## perovskite EuTiO3 (space group Pm-3m), at 9 GPa
PET-OMat-S (machine-learned potential) results
mean atomic volume: 11.6 Å³ per atom
lab value: EuTiO3 (Pm-3m) at ambient pressure: volume 11.91 Å³/atom (diffraction)

## Sn6S5Se (space group P-3m1)
GGA-PBEsol results
volumetric mass density: 5.470 g/cm3
mean nearest-neighbour distance: 2.880 Å
a: 4.084 Å
unit cell dimension c: 20.00 Å
average distance from the Sn site to its 6 nearest neighbors: 2.888 Å

## GeSnO4 (space group F-43m)
GGA-PBE results
average electron effective mass: 0.28 mₑ

## WSSe, sheet, +2% biaxial strain in its plane
HSE03 results
remark: doubtful
conduction band minimum below the vacuum level: 3.64 eV